Computed values

EAM (force field) gives Fe₅Co₆Pt₂Cu [P4mm] an atomic volume of 11.5 Å³/atom.
DFT-r2SCAN gives VPd3 [Fmmm] an atomic volume of 14.5 Å³/atom. In the lab, VPd3 (I4/mmm) shows a volume of 14.34 Å³/atom (diffraction).
MACE-MPA-0 (machine-learned potential) gives titanium aluminide [R3̄m] an atomic volume of 16.6 Å³/atom.
DFT-PBE predicts that Heusler Ni₂MgSn has an atomic volume of 14.8 Å³/atom. Measurements on it find a volume of 14.17 Å³/atom (diffraction).
MACE-MPA-0 (machine-learned potential) predicts that ferroelectric lithium niobate [R3c] has an atomic volume of 11.2 Å³/atom. Measurements on LiNbO3 (R3c) find a volume of 10.62 Å³/atom (293 K, diffraction).
revPBE+D3(BJ) gives In₂AlN₃ [P3̄m1] (at 8 GPa) an atomic volume of 10.8 Å³/atom.
DFT-r2SCAN gives NaI [Fm-3m] (-1.5% uniaxial strain along [111]) an atomic volume of 33.6 Å³/atom. Experiment gives unstrained NaI (Fm-3m) a volume of 33.90 Å³/atom (diffraction).
DFT-PBE predicts that lanthanum gallate [Imma] (+1.5% uniaxial strain along [001]) has an atomic volume of 12.3 Å³/atom. In experiments on unstrained LaGaO3 (Pnma), the volume is 11.78 Å³/atom (diffraction).